Mo8Nb2Ta (C2/m) by DFT (PBEsol) → volume 15.9 Å³ per atom
Co4Ta5W (P4/mmm) by r2SCAN meta-GGA → lattice constant a 3.180 Å, lattice constant c 14.41 Å, density 15.10 g/cm³, mean distance to the nearest neighbour 2.660 Å
Hf2ZrSn2S10 (P-3m1) by r2SCAN meta-GGA (remark: doubtful: it includes the strain energy of another functional's geometry) → formation energy -1.30 eV per atom
C8H4N2 (P21/c), at 0.5 GPa by r2SCAN+D3(BJ) → calculated smallest direct gap 3.350 eV
H6K2NiPd (P-3m1) by DFT (PBEsol) → lowest optical phonon at the zone centre (negative if imaginary) 60.47 cm⁻¹
MoNbS4 (P2/m) by r2SCAN+D3(BJ) → formation energy -0.99 eV per atom
Ga4Pd2Sc (R-3m), +1% uniaxial strain along [11-20] by HSE12s → calculated band gap 0.00 eV
La2P2Pt (P63/mmc) by DFT (PBEsol) → volume 23.0 Å³ per atom
GaHgVZn (I4/mmm) by DFT (PBEsol) → density of states within about 0.4 eV of the Fermi level 0.600 states/eV per atom, shear modulus (Hill average) 56.30 GPa, Young's modulus (Hill average) 147.2 GPa, highest zone-centre vibration of the computed cell 237.2 cm⁻¹, energy relative to the Pmmm order 3.932 meV/atom, Poisson's ratio (Hill average) 0.307
AlPt2Ti (Fm-3m) by r2SCAN meta-GGA → density of states within about 0.2 eV of the Fermi level 0.748 states/eV per atom, mean Fermi velocity 4.291 10⁵ m/s
In5As2Sb3 (R-3m) by DFT (PBEsol) → density of states within about 0.2 eV of the Fermi level 0.558 states/eV per atom
layered LiCrO2 (R-3m) by MACE-MPA-0 (machine-learned potential) (remark: not the ground state; without LO-TO splitting) → highest zone-center phonon 512 cm⁻¹; vs measured: highest zone-centre phonon 589 cm⁻¹ (powder, Raman scattering at ambient conditions)
LaLi5 (F-43m) by HSE06 hybrid DFT → bulk modulus 18 GPa
moncheite (PtTe2), -1% biaxial strain in the (0001) plane by revTPSS → density of states within about 0.2 eV of the Fermi level 0.428 states/eV per atom, mean Fermi velocity 5.352 10⁵ m/s, energy relative to the unstrained cell 2.415 meV/atom, mean in-plane stress, positive in tension -1.571 GPa
C10H10Br2N2 (P-1), at 3 GPa by HSE06+D3(BJ) → calculated smallest direct gap 2.020 eV, hole mass (harmonic mean over directions) 2.291 m_e
C4H8I4Sn (P-421c) by DD-RSH-CAM → calculated smallest direct gap 5.553 eV
PtPu (R-3m) by MACE-MPA-0 (machine-learned potential) (remark: not the ground state) → lowest optical phonon at the zone centre (negative if imaginary) 48.65 cm⁻¹
AsF6Ir (R-3) by SevenNet-0 (machine-learned potential) (remark: without LO-TO splitting) → highest zone-center phonon 547 cm⁻¹
Pd6SbTe2 (I4mm), -0.5% biaxial strain in the (001) plane by r2SCAN meta-GGA → lattice constant a 4.104 Å, lattice constant c 20.42 Å, density 9.806 g/cm³, mean distance to the nearest neighbour 2.700 Å, shortest distance from Sb to its first shell of neighbours 2.795 Å, longest distance from Sb to its first shell of neighbours 2.902 Å
VWB4 (Pmmm), +1% uniaxial strain along [100] by HSE06 hybrid DFT → calculated band gap 0.00 eV
Li4Si2Sr3 (C2/m) by PET-MAD-S 1.6 (machine-learned potential) (remark: doubtful: it relaxed to a cell whose proportions differ from the given one's by over 8%) → bulk modulus 27 GPa
CoPd7 (Fm-3m) by WC (remark: doubtful: the cell isn't fully relaxed) → density of states within about 0.2 eV of the Fermi level 1.678 states/eV per atom, spin polarisation near the Fermi level -47.33 %, largest spin moment on one atom 2.213 μB
Cl5K2MoO (I4mm) by LAK → magnetic moment 0.11 μB per atom
B2 RuTa (Pm-3m) by DFT-LDA → volume 15.2 Å³ per atom; vs measured: volume 16.19 Å³/atom (diffraction)